Computed values

With PBE+U, we obtain for NiGa2O4 (space group Imma) a cell parameter a of 5.869 Å, a b of 5.984 Å and a length of lattice vector c of 8.353 Å.
With GGA-PBE, we obtain for CaAl₂Ge₂ (space group #164) (+1.6% uniaxial strain along [0001]) an atomic volume of 22 Å3/atom. In the lab, unstrained CaAl2Ge2 (P-3m1) shows a volume of 21.68 Å³/atom (293 K, diffraction).
With AM05, we obtain for ThCoGa₄ (space group #63) (-4.5% uniaxial strain along [001]) a strain energy of 14.10 meV per atom and an axial stress under uniaxial loading (tensile positive) of -5.978 GPa.
Calculations on Mn₃Ag₂Cu (space group #156) with GGA-PBE (remark: doubtful) yield a formation enthalpy of 0.3 eV/atom.
With GGA-PBEsol, we obtain for GeSiO₄ (space group #14) an effective mass of electrons of 0.28 m₀.
With PET-MAD-S 1.6 (machine-learned potential), we obtain for In₂AlP₂As (space group #156) a formation enthalpy of -0.4 eV/atom.
With GGA-PBE, we obtain for LaTiAl₂O₆ (space group #123) a N(E) within ~0.2 eV of E_F of 0.203 states/eV per atom, a spin polarization near the Fermi level of 99.98 % and a largest on-site spin moment of 0.993 μ_B.
Calculations on a 2D sheet of HfZrS₄ (+1.2% uniaxial strain along a shortest lattice vector) with GGA-PBE yield a cell parameter a of 3.719 Å, a b of 6.347 Å, a mean nearest-neighbour (NN) spacing of 2.563 Å, a vertical height h between the lowest and highest atoms of 2.878 Å, a shortest S nearest-neighbour distance of 2.555 Å and a d_max from S to its first coordination shell of 2.580 Å.
Calculations on BaPbLaPO₆ (space group #216) (+1% biaxial strain in the (001) plane) with GGA-PBEsol yield a D_calc of 7.431 g/cc, a mean nearest-neighbour (NN) spacing of 2.027 Å, a shortest P nearest-neighbour distance of 1.722 Å, a d_max from P to its first coordination shell of 1.749 Å and a (001) out-of-plane strain of -0.678 %.
With GGA-PBE, we obtain for stannous fluoride (space group #225) a D_calc of 5.087 g/cc, a mean nearest-neighbour (NN) spacing of 2.552 Å, a cell parameter a of 5.893 Å and a closest interatomic contact involving tin of 2.552 Å. When SnF2 (monoclinic, C2/c) is measured, the density is 4.87 g/cm³ (single crystal).
With r²SCAN, we obtain for Sn₄Ge₂Se₃Te₃ (space group #10) a cell parameter a of 7.428 Å, a b of 4.291 Å, a length of lattice vector c of 10.55 Å, a D_calc of 6.120 g/cc, a mean nearest-neighbour (NN) spacing of 3.011 Å and a cell angle beta (conventional cell) of 90.05 degrees.
Calculations on PbF2 (space group Fm-3m) (+3% biaxial strain in the (111) plane) with GW (G0W0@PBE) yield a theoretical minimum vertical band gap of 6.527 eV. When unstrained PbF2 (CaF2 type, Fm-3m) is measured, the band gap is 5.0 eV (approximate).
With GGA-PBEsol, we obtain for Sn₃Ge₄Se₄Te₃ (space group #160) (+2.4% biaxial strain in the (0001) plane) a cell parameter a of 4.242 Å, a length of lattice vector c of 70.42 Å, a D_calc of 6.106 g/cc, a mean nearest-neighbour (NN) spacing of 2.882 Å, a shortest Ge nearest-neighbour distance of 2.776 Å and a d_max from Ge to its first coordination shell of 3.060 Å.
With optB86b-vdW, we obtain for Nb₂Sn₂S₃Se₅ (space group #156) (remark: doubtful) a N(E) within ~0.4 eV of E_F of 0.530 states/eV per atom.
Calculations on MnFePd6 (space group Fm-3m) (+1.5% biaxial strain in the (001) plane) with GGA-PBEsol yield a D_calc of 10.84 g/cc, a mean nearest-neighbour (NN) spacing of 2.713 Å, a shortest Pd nearest-neighbour distance of 2.713 Å, a d_max from Pd to its first coordination shell of 2.759 Å and a (001) out-of-plane strain of -1.971 %.
With GGA-PBEsol, we obtain for ZrTi3N4 (space group Pm-3m) (+1% uniaxial strain along [001]) a D_calc of 5.972 g/cc, a mean nearest-neighbour (NN) spacing of 2.154 Å, a shortest Ti nearest-neighbour distance of 2.154 Å, a d_max from Ti to its first coordination shell of 2.180 Å and an average strain perpendicular to the loading direction of -0.211 %.
With GGA-PBEsol, we obtain for Li2PbGeS4 (space group I-4) (-2% biaxial strain in the (001) plane) a (001) out-of-plane strain of 2.581 %.
With SevenNet-l3i5 (machine-learned potential), we obtain for Sc₂GaAlO₆ (space group #187) (+0.8% uniaxial strain along [0001]) a strain energy of 0.393 meV per atom and an axial stress under uniaxial loading (tensile positive) of 1.443 GPa.
Calculations on a sheet of In4SSe5 with r²SCAN yield an ionization potential (IP) of 6.5 eV.
Calculations on gallium antimonide (space group #205) with r²SCAN (remark: doubtful: it includes the strain energy of another functional's geometry) yield a formation enthalpy of -0.1 eV/atom. In experiments on GaSb (F-43m), the formation enthalpy is -41.9 kJ/mol.
With MACE-MPA-0 (machine-learned potential), we obtain for InScO₃ (space group #148) a softest optical mode frequency at q = 0 (negative if unstable) of 134.1 1/cm.
With GGA-PBE, we obtain for CsCl-type MnHg a cell parameter a of 3.309 Å, a D_calc of 11.71 g/cc, a mean nearest-neighbour (NN) spacing of 2.866 Å, a shortest Mn nearest-neighbour distance of 2.866 Å and a d_max from Mn to its first coordination shell of 2.866 Å. As measured, MnHg (Pm-3m) has a = 3.325 Å (diffraction).
Calculations on MnIn2TiO6 (space group P-6m2) with DFT-LDA yield a magnetic moment per atom of 0.3 μB per atom.
Calculations on beta-tin silicon (space group #141) with GGA-PBEsol yield a N(E) within ~0.2 eV of E_F of 0.352 states/eV per atom, a ⟨v_F⟩ of 12.84 10⁵ m/s and a melting point of 792.2 K. When Si (Fd-3m) is measured, the melting point is 1412 °C (crystalline).